Computed values

C3 Ge1 Si4 (space group P-43m); PET-MAD-S 1.6 (machine-learned potential) (remark: without LO-TO splitting); highest-frequency Γ mode without LO–TO splitting 704 cm⁻¹
Al1 Ir1 Mn1 Ta1 (space group F-43m), uniaxial [111] strain of +0.75%; LAK; energy relative to the unstrained structure 0.891 meV per atom; uniaxial normal stress (compression negative) 2.719 GPa
Cl1 F1 H1 Na1 (space group Pmn2_1); DFT-r2SCAN (remark: doubtful: two programs disagree under PBEsol); average F nearest-neighbor distance 1.010 Å; average Cl nearest-neighbor distance 1.757 Å
AgTaNbMo3 (space group Cmm2); DFT-PBEsol; B0 215 GPa
Al2 As2 Ga2 P1 Sb1 (space group P2); DFT (LDA); formation energy from the elements -0.34 eV atom⁻¹
SrMgPtGe2 (space group I-4m2), +0.75% biaxial strain in the (001) plane; BEEF-vdW; V/N 21.5 Å³ per atom
Ba1 Cl1 Lu1 O6 (space group P312); WC; formation energy from the elements -1.49 eV atom⁻¹
I1 O6 Sc1 Sn1 (space group P312), (0001) biaxial strain, ε = -1.2%; DFT-r2SCAN; static k value 57.3
Heusler MnCo2Sb; DFT-HSE06; V/N 13.4 Å³ per atom
Mg3 O5 Sr2 (space group Immm), ε = +1.6% along [001], all other strain components zero; rigid-ion Morse (force field) (remark: without LO-TO splitting); highest-frequency Γ mode without LO–TO splitting 615 cm⁻¹
Ge2 S1 Sn1 Te2 (space group Cm); sX-LDA; calculated bandgap energy 0.41 eV
Na1 O3 (space group P2_1), at a pressure of 20 GPa; DFT-r2SCAN; calculated bandgap energy 0.00 eV
Cl1 F4 N1 O1 (space group I4cm), at a pressure of 4.5 GPa; PBEsol+D3(BJ); lowest zone-centre optic mode frequency (negative when imaginary) 70.86 cm⁻¹
Cu4 Hf1 Mg2 Zr1 (space group P4/mmm); HSEsol+SOC; electronic DOS in a window of about ±0.2 eV centered on the Fermi energy 0.338 states/eV per atom
Mg2 Ti3 (space group R-3m); MACE-MPA-0 (machine-learned potential); V/N 19.0 Å³ per atom
Cd3 Se2 Sn2 Te3 (space group R3m); DFT-r2SCAN; electronic DOS in a window of about ±0.2 eV centered on the Fermi energy 0.136 states/eV per atom
Ca4 La1 Y3 Zn4 (space group Cm); HISS+SOC; V/N 29.8 Å³ per atom
In1 O8 Sc3 Zn2 (space group R-3m), with the lattice vectors of Zn2Al3InO8; DFT-r2SCAN (remark: without LO-TO splitting); highest-frequency Γ mode without LO–TO splitting 787 cm⁻¹
Cu2 Pd1 Pt5 (space group I4/mmm); DFT-HSE06 (remark: doubtful); electronic DOS in a window of about ±0.4 eV centered on the Fermi energy 0.571 states/eV per atom
Ir1 O3 Pb2 (space group Immm); DFT-r2SCAN; formation energy from the elements -0.77 eV atom⁻¹
Ca2 Pd2 Sn1 (space group Immm); r2SCAN+D3(BJ)-ATM; electronic DOS in a window of about ±0.2 eV centered on the Fermi energy 0.459 states/eV per atom
Cl4 In2 Rb1 Tl1 (space group P2/m), (010) biaxial strain, ε = +3.6%; DFT-r2SCAN (remark: without LO-TO splitting); highest-frequency Γ mode without LO–TO splitting 148 cm⁻¹
Hf1 Zn3 Zr2 (space group P4/mmm); HISS (remark: without LO-TO splitting); highest-frequency Γ mode without LO–TO splitting 204 cm⁻¹
C1 Ga1 Hf1 Mo1 (space group P-3m1); AM05; electronic DOS in a window of about ±0.2 eV centered on the Fermi energy 0.317 states/eV per atom
Ge1 S1 (space group P3m1); DFT (LDA) (remark: doubtful: it relaxed to a cell whose proportions differ from the given one's by over 8%); V/N 21.0 Å³ per atom; vs experiment: Ge1 S1 (Pnma): volume 20.48 Å³/atom (diffraction)
P1 Pt5 Ti1 (space group P4/mmm); DFT-PBEsol; B0 249 GPa
Sb3Se2 (space group R-3m), -2.4% biaxial strain in the (0001) plane; DFT (LDA); lowest zone-centre optic mode frequency (negative when imaginary) 46.17 cm⁻¹
Mg1 Se6 Zn5 (space group P3m1); optB86b-vdW+U; calculated direct gap Eg,dir 1.589 eV
Ga5 In1 P3 Sb3 (space group P3m1), at a pressure of 2 GPa; DFT-r2SCAN; a-axis length 4.082 Å; lattice constant c 20.45 Å; ρ_calc 5.187 g/cm^3; mean distance to the closest neighbouring atom 2.468 Å; shortest Sb–X distance (X in the first shell) 2.556 Å; longest center-to-vertex distance in the Sb coordination polyhedron 2.696 Å
Cs5RbCl2Br4 (space group C2/m); DFT-PBEsol; B0 13 GPa
Ag1 In4 Ni1 (space group P4/mmm); DFT-PBEsol; V/N 21.2 Å³ per atom
Lu1 O4 Sb1 (space group P2/c), with the lattice vectors of LuBiO4; DFT-r2SCAN; calculated bandgap energy 2.42 eV